formula, space group, case, method, remark, result, experiment
WSeS, P-3m1, -, G0W0@r2SCAN (with r2SCAN's spin-orbit coupling added), -, calculated minimum direct band gap (G0W0+SOC) 1.85 eV; lowest direct bandgap relative to the fundamental bandgap (one-shot GW with spin-orbit interaction) 0.52 eV, -
Sc₅SiSe₅, C2/m, -, r2SCAN+rVV10, -, volume 22 Å³ per atom, -
Sn₅O₆, P-1, (210) face, r²SCAN, perhaps lowered by a distortion, specific surface energy 0.4 J m-2, -
KSc₂₁Zr₄As₂₀Te₁₀, C2/m, -, r²SCAN, -, shear modulus 18 GPa; E-modulus 45 GPa, -
Ti₈Re₂Os₇Si₂, I4/mmm, element: Si, r²SCAN, -, surface energy for the energetically favored orientation and termination 2.32 J m-2; WF of the most easily formed facet in its most stable termination 3.04 eV; top-view Si coverage of the most stable facet 41 %, -
Ta₇S₂, I4/mmm, -, r2SCAN+rVV10, -, ΔH_f -0.5 eV/atom, -
YSb₃S₄Br₄, Pm, -, r²SCAN, -, volume 28 Å³ per atom, -
wurtzite InSb, P63mc, -, HSE, -, calculated electronic band gap 0.4 eV, InSb (F-43m): band gap 0.16 eV
PdF₂, Pbca, -, HSE, -, volume 16 Å³ per atom, PdF2 (P42/mnm): volume 13.87 Å³/atom (diffraction)
Zr32N43, P-1, -, r²SCAN, -, volume 14 Å³ per atom, -
MgHf18N12S15, Cm, -, r²SCAN, the magnetic order is undecided, net magnetic moment μ 0.0 μB/atom, -
Hf₃Si₂N₆, P6₃/mmc, -, r²SCAN, -, shear modulus 171 GPa; E-modulus 424 GPa, -
RuSn, P2₁3, -, r2SCANh, -, calculated electronic band gap 0.5 eV, -
Ag16Mg7PdSi8Se32, P-42m, -, HSEsol, -, calculated electronic band gap 0.7 eV, -
ScRh₃Ga₂, P-3m1, -, r²SCAN, -, volume 14 Å³ per atom, -
YCdAsSe, C2/m, -, r2SCAN+rVV10, -, ΔH_f -1.2 eV/atom, -